Within DFT (PBEsol), AgPdSrBa (space group Amm2, No. 38) (biaxial ε_∥ = +1%, (001) plane) is found to have a near-Fermi-level density of states (DOS, window half-width ≈ 0.2 eV) of 0.533 states/eV per atom, a Fermi velocity averaged over the Fermi surface of 4.775 10⁵ m/s, a total energy per atom referenced to zero strain of 0.960 meV atom⁻¹ and a mean biaxial stress (tension positive) of 0.519 GPa. Within rev-vdW-DF2, 2H-tantalum diselenide (space group P6_3/mmc, No. 194) (under uniaxial strain of +1.6% in the [1-100] direction, other dimensions fixed) is found to have a near-Fermi-level density of states (DOS, window half-width ≈ 0.2 eV) of 0.842 states/eV per atom, a total energy per atom referenced to zero strain of 2.720 meV atom⁻¹ and a σ_uniaxial (tensile > 0) of 2.394 GPa. SnLaN (space group P4/nmm, No. 129) was studied in r2SCAN meta-GGA, where its near-Fermi-level density of states (DOS, window half-width ≈ 0.2 eV) equals 0.818 states/eV per atom, its directionally averaged bare plasma frequency equals 4.386 eV, its ab-plane unscreened plasma frequency equals 5.322 eV, its ħω_p,c equals 1.030 eV, its ρ_0λ averaged over transport directions equals 14.02 10⁻¹⁶ Ω m² and its ρ_0λ within the basal plane equals 9.725 10⁻¹⁶ Ω m². V3NbIr4 (space group I4/mmm, No. 139) was studied in optPBE-vdW, where its near-Fermi-level density of states (DOS, window half-width ≈ 0.2 eV) equals 1.102 states/eV per atom. Within vdW-DF-C09, Ni5Ta (space group Cmmm, No. 65) is found to have a near-Fermi-level density of states (DOS, window half-width ≈ 0.2 eV) of 0.822 states/eV per atom. Zr3SnH (space group Pm-3m) was studied in DFT-LDA, where its near-Fermi-level density of states (DOS, window half-width ≈ 0.2 eV) equals 1.101 states/eV per atom. Pt2RhRu (space group P4/mmm, No. 123) was studied in DFT (PBEsol), where its near-Fermi-level density of states (DOS, window half-width ≈ 0.2 eV) equals 1.516 states/eV per atom, its Fermi velocity averaged over the Fermi surface equals 3.525 10⁵ m/s, its shear modulus (VRH average) equals 146.0 GPa, its E_Hill equals 378.0 GPa, its elastic stiffness c11 equals 461.9 GPa and its elastic stiffness c12 equals 220.4 GPa. Within HSE06 hybrid DFT, SnPdNi2 (space group Cmcm, No. 63) is found to have a near-Fermi-level density of states (DOS, window half-width ≈ 0.2 eV) of 0.307 states/eV per atom. Co4ZrMg (space group F-43m, No. 216) was studied in MS0, where its near-Fermi-level density of states (DOS, window half-width ≈ 0.2 eV) equals 0.514 states/eV per atom, its spin polarisation near the Fermi level equals 23.06 % and its largest on-site spin moment equals 0.874 μB. Cu2Pt3Ca (space group P6/mmm, No. 191) (at the lattice parameters of BaPt3Cu2) was studied in AM05 (remark: doubtful), where its near-Fermi-level density of states (DOS, window half-width ≈ 0.2 eV) equals 0.609 states/eV per atom. PbGe7 (space group I-42m) was studied in GFN1-xTB (tight binding), where its near-Fermi-level density of states (DOS, window half-width ≈ 0.2 eV) equals 0.040 states/eV per atom, its shear modulus (VRH average) equals 28.59 GPa, its E_Hill equals 74.81 GPa, its elastic stiffness c11 equals 95.32 GPa, its elastic stiffness c12 equals 49.80 GPa and its elastic stiffness c13 equals 50.48 GPa. Within optB88-vdW, ZrN (space group P-62m) is found to have a near-Fermi-level density of states (DOS, window half-width ≈ 0.2 eV) of 0.717 states/eV per atom. Within HSE06 hybrid DFT, ZnScAl2 (space group F-43m, No. 216) is found to have a near-Fermi-level density of states (DOS, window half-width ≈ 0.2 eV) of 0.576 states/eV per atom. Within revTPSS, NiAs-type SnPt (biaxial ε_∥ = -0.75%, (0001) plane) is found to have a near-Fermi-level density of states (DOS, window half-width ≈ 0.2 eV) of 0.350 states/eV per atom, a Fermi velocity averaged over the Fermi surface of 10.06 10⁵ m/s, a total energy per atom referenced to zero strain of 1.939 meV atom⁻¹ and a mean biaxial stress (tension positive) of -2.133 GPa. Within r2SCAN meta-GGA, Mo3NbTa2C3 (space group P3m1, No. 156) is found to have a near-Fermi-level density of states (DOS, window half-width ≈ 0.2 eV) of 0.346 states/eV per atom. VWS3Se (space group P3m1, No. 156) (biaxial ε_∥ = +1%, (0001) plane) was studied in PBEsol+SOC, where its near-Fermi-level density of states (DOS, window half-width ≈ 0.2 eV) equals 0.371 states/eV per atom, its largest on-site spin moment equals 0.689 μB and its maximum magnitude of the site-projected orbital moment equals 0.006 μB. SiSTe (space group R-3m, No. 166) (biaxial ε_∥ = -0.75%, (0001) plane) was studied in HSE06+D3(BJ), where its near-Fermi-level density of states (DOS, window half-width ≈ 0.2 eV) equals 0.253 states/eV per atom. Within DFT-LDA, Sn2PdBa (space group R-3m, No. 166) is found to have a near-Fermi-level density of states (DOS, window half-width ≈ 0.2 eV) of 0.371 states/eV per atom and a Fermi velocity averaged over the Fermi surface of 6.525 10⁵ m/s. Within HSE06 hybrid DFT, Cu2CaP (space group I-4m2, No. 119) is found to have a near-Fermi-level density of states (DOS, window half-width ≈ 0.2 eV) of 0.446 states/eV per atom and a Fermi velocity averaged over the Fermi surface of 4.417 10⁵ m/s. Co3WSi4 (space group R3, No. 146) was studied in DFT (PBEsol), where its near-Fermi-level density of states (DOS, window half-width ≈ 0.2 eV) equals 0.747 states/eV per atom, its shear modulus (VRH average) equals 95.07 GPa, its E_Hill equals 248.7 GPa, its elastic stiffness c11 equals 342.0 GPa, its elastic stiffness c12 equals 134.5 GPa and its elastic stiffness c13 equals 159.0 GPa. LiIr3 (space group P4/mmm, No. 123) was studied in SCAN (remark: doubtful), where its near-Fermi-level density of states (DOS, window half-width ≈ 0.2 eV) equals 0.637 states/eV per atom. Within AM05, IrSn2 (space group I4/mcm) is found to have a near-Fermi-level density of states (DOS, window half-width ≈ 0.2 eV) of 0.374 states/eV per atom. Within DFT (PBEsol), rock-salt TaC (space group Fm-3m) (-0.8% biaxial strain in the (110) plane) is found to have a near-Fermi-level density of states (DOS, window half-width ≈ 0.2 eV) of 0.306 states/eV per atom, a Fermi velocity averaged over the Fermi surface of 9.624 10⁵ m/s, a directionally averaged bare plasma frequency of 8.358 eV, a ρ_0λ averaged over transport directions of 6.900 10⁻¹⁶ Ω m², a total energy per atom referenced to zero strain of 2.914 meV atom⁻¹ and a mean biaxial stress (tension positive) of -5.542 GPa. Experiment gives unstrained TaC (Fm-3m) a plasma energy of 7.9 eV (fit to optical phase data). Within r2SCAN meta-GGA, Sb4AlP4As (space group I-4m2, No. 119) is found to have a near-Fermi-level density of states (DOS, window half-width ≈ 0.2 eV) of 0.329 states/eV per atom.